First-principles data

Calculations on Mn3B (Pnma) with BEEF-vdW (remark: doubtful: it includes the strain energy of another functional's geometry) yield an energy of formation of 0.00 eV/atom.
Calculations on cubic Cs2PtF6 (#225) with DFT-HSE06 yield a calculated smallest direct gap of 4.934 eV.
Calculations on orthorhombic BaScAuTe3 (#63) with DFT-HSE06 yield a calculated smallest direct gap of 1.143 eV.
Calculations on orthorhombic CrIr3 (#63) with DFT-PBEsol yield an energy of formation of -0.23 eV/atom.
Calculations on trigonal SrPt2O6 (#162) with DFT-PBEsol (remark: without LO-TO splitting) yield a top optical phonon of 641 cm-1.
With DFT-r2SCAN, we obtain for monoclinic Lu3ScHfN4 (#8) (sheared by +4.5% between the [010] and [100] axes) a mean distance to the nearest neighbour of 2.229 Å, a shortest distance from Sc to its first shell of neighbours of 2.183 Å and a longest distance from Sc to its first shell of neighbours of 2.428 Å.
With SevenNet-0 (machine-learned potential), we obtain for orthorhombic Sr2ZnPAs (#36) a shear modulus (Hill average) of 19.27 GPa, a Young's modulus (Hill average) of 50.46 GPa, a Poisson's ratio (Hill average) of 0.309, a longitudinal speed of sound in a polycrystal of 4.051 km/s, a transverse speed of sound in a polycrystal of 2.128 km/s and an elastic Debye temperature of 236.0 K.
With DFT-PBEsol, we obtain for hexagonal CO2 (#180) (remark: doubtful) a hole mass (harmonic mean over directions) of 1.743 m_e.
Calculations on beta-cristobalite SiO2 (#122) with rev-vdW-DF2 yield a volume of 14.4 Å³/atom. When SiO2 (P3121) is measured, the volume is 12.56 Å³/atom (diffraction).
With DFT-r2SCAN, we obtain for rhombohedral Ba2SrIn3Ge3H3 (#146) a median energy of the optical transitions of 2.690 eV.
With GLLB-SC, we obtain for a sheet of GaB3N2P2 a calculated smallest direct gap of 3.147 eV.
With HISS, we obtain for Ti3Pd2PtIn3 (P-62m) (+1.2% uniaxial strain along [0001]) (remark: doubtful) a volume of 18.0 Å³/atom.
Calculations on trigonal Cd3Hg2ZnSe6 (#156) with DFT-HSE06 yield an energy of formation of -0.61 eV/atom.
Calculations on cubic CaY2O4 (#227) (at the lattice parameters of CaLa2O4) with DFT-HSE06 yield a calculated smallest direct gap of 5.077 eV.
With DFT-PBEsol, we obtain for orthorhombic BaFeNiP2 (#22) an energy of formation of -0.89 eV/atom.
With DFT-PBEsol, we obtain for Sn4SiGe3 (R3m) a volume of 28.2 Å³/atom.